Calculated properties

Compound	Symmetry	expt.	Method	Result
FeNiIr2	No. 12	-	DFT-r2SCAN	formation enthalpy -0.08 eV atom⁻¹
K3Au3Sb2	No. 166	volume 29.83 Å³/atom (diffraction)	r2SCAN+rVV10	volume per atom 29.4 Å^3/atom
Li2MoCl6	No. 148	-	r2SCAN+U+rVV10 shifted to the HSE06 gap	computed energy difference ΔE (absorption onset minus band gap) 0.26 eV; photon energy at which the direct absorption coefficient reaches 10 μm⁻¹ 3.63 eV; α_direct at λ = 589 nm 2.2 per μm; ideal PCE at 0.5 μm absorber thickness (direct transitions only) 23.3 %
IrPt2	P-3m1	-	DFT-r2SCAN	avg. Bader charge (Ir) 0.10 e; avg. Bader charge (Pt) -0.05 e
Ti9O17	No. 2	-	r2SCAN+U	shear modulus of elasticity 98.2 GPa; E 254 GPa; Poisson's ratio σ 0.29; volumetric mass density 4.23 g/cm3; bulk modulus B 203 GPa; universal anisotropy index (5G_V/G_R + K_V/K_R − 6) 0.50
Nb3MoGa	Imma	-	DFT-r2SCAN	ε_1 at 633 nm -1.1; ε_2 at 633 nm 39
Rb4Ag2BiAs	No. 38	-	r2SCAN+rVV10	avg. Bader charge (Rb) 0.72 e; avg. Bader charge (Ag) -0.30 e; avg. Bader charge (Bi) -1.08 e; avg. Bader charge (As) -1.19 e
CaScIn	No. 62	-	DFT-r2SCAN	electric field gradient (EFG) V_zz at calcium nuclei -0.78 ×10²¹ V/m²; EFG asymmetry parameter η at the Ca site 0.71; Ca quadrupolar coupling constant C_Q (absolute value) 0.768 MHz; frequency of the uppermost Ca NQR line 0.156 MHz; electric field gradient (EFG) V_zz at scandium nuclei 1.20 ×10²¹ V/m²; EFG asymmetry parameter η at the Sc site 0.80
Ca2Zn2Bi3	No. 12	-	r2SCAN+rVV10	Zn 3d orbital occupancy per atom 10; DOS-weighted average of E − E_F over occupied Zn 3d states -7.82 eV; Bi 6s orbital occupancy per atom 1.8; DOS-weighted average of E − E_F over occupied Bi 6s states -11.34 eV; Bi 6p orbital occupancy per atom 4.5; DOS-weighted average of E − E_F over occupied Bi 6p states -2.68 eV
MnFe2F6	P42/mnm	-	DFT-HSE06	computed E_g (direct) 3.61 eV
CaTiIr2Al	No. 119	-	DFT-r2SCAN	formation enthalpy -0.84 eV atom⁻¹
Li2Ni3(P2O7)2	No. 14	-	r2SCAN+U	stiffness coefficient c44 61.0 GPa; stiffness coefficient c55 47.2 GPa; stiffness coefficient c66 59.1 GPa; stiffness coefficient c15 -6.5 GPa; stiffness coefficient c25 -10.5 GPa; stiffness coefficient c35 24.1 GPa
Sc4Ge2C	No. 139	-	DFT-r2SCAN	formation enthalpy -0.89 eV atom⁻¹
CsNa2NpF6	No. 146	-	DFT-r2SCAN	net spin moment 0.40 μ_B/atom
NaCu3TiTe4	P-43m	-	r2SCAN+rVV10 shifted to the HSE06 gap	α_direct at λ = 589 nm 0.00 per μm; ideal PCE at 0.5 μm absorber thickness (direct transitions only) 13.6 %
Y4GaCSb	No. 63	-	DFT-r2SCAN	Im ε_inter at ħω = 3 eV 12; Im ε_inter at ħω = 5 eV 7.4
V2WO6	P42/mnm	-	r2SCAN+U	electron effective mass m* 2.30 m_0
LiCa2Al	No. 225	-	DFT-r2SCAN	volume per atom 27.6 Å^3/atom
HfPt4Zn2Ga	No. 123	-	DFT-r2SCAN	closest Pt–Ga contact distance 2.70 Å; closest Pt–Zn contact distance 2.70 Å; closest Hf–Pt contact distance 2.75 Å
MgPdPt6	No. 123	-	DFT-r2SCAN	partial DOS of Pd 4d states at E_F per eV and Pd atom 1.02; partial DOS of Pt 5d states at E_F per eV and Pt atom 1.06
Ba2Mg2Sb2O	No. 194	-	r2SCAN with spin–orbit coupling	hole-band spin splitting 0.00 meV; valence-band spin-splitting strength α_v 0.00 eV Å; CB spin splitting 0.00 meV; SOC-induced spin-splitting parameter α (conduction band) 0.00 eV Å
C9H3Co2FO6	No. 15	-	r2SCAN+rVV10	closest H–C contact distance 1.08 Å; closest C–O contact distance 1.24 Å; first-neighbor distance r(C–C) 1.39 Å; closest Co–O contact distance 1.95 Å; closest Co–F contact distance 2.09 Å
Ti3PtAl2C	No. 227	-	DFT-r2SCAN	density of states at the Fermi level 0.85 per eV per atom
Na3Cr2TiS6	C2/m	-	DFT-r2SCAN	formation enthalpy -1.36 eV atom⁻¹
Li2YNpS4	P2/m	-	r2SCAN shifted to the HSE06 gap	zero-frequency electronic refractive index 2.40; electronic contribution to the dielectric constant 5.77; n(589 nm) 2.76; optical birefringence (λ → ∞) 0.234; 589 nm birefringence 0.558; photon energy at which the direct absorption coefficient reaches 1 μm⁻¹ 2.02 eV
Rb2UCl5	No. 62	-	r2SCAN+U	computed E_g (direct) 2.43 eV; computed energy gap including spin-orbit interaction 2.28 eV
Rb5Ti2F12	No. 1	-	DFT-HSE06	computed E_g (direct) 1.49 eV
Sr2AuTe	No. 63	-	r2SCAN+rVV10	resistivity × MFP, worst axis 270 ×10⁻¹⁶ Ω m²
ScPdSn4	I4/mcm	-	DFT-r2SCAN	density of states at the Fermi energy including spin-orbit interaction 0.40 per eV per atom
Mn2Fe3Ga3	No. 47	-	DFT-r2SCAN	formation enthalpy -0.13 eV atom⁻¹
CaLa3Bi2	No. 115	-	r2SCAN+rVV10	partial DOS of Ca 3d states at E_F per eV and Ca atom 0.29; partial DOS of La 5d states at E_F per eV and La atom 0.71; partial DOS of La 4f states at E_F per eV and La atom 0.067; partial DOS of Bi 6s states at E_F per eV and Bi atom 0.006; partial DOS of Bi 6p states at E_F per eV and Bi atom 0.074
Sr2CdRhO6	No. 14	-	DFT-r2SCAN	conduction-band density-of-states effective mass 11 m_0; 300 K effective density of conduction-band states N_C 9.8e+20 cm^-3; ΔE to next CB (same spin) 0.00 eV; hole effective mass 8.2 m_0; density of states effective mass of holes 11 m_0; effective density of states for holes at T = 300 K 9.5e+20 cm^-3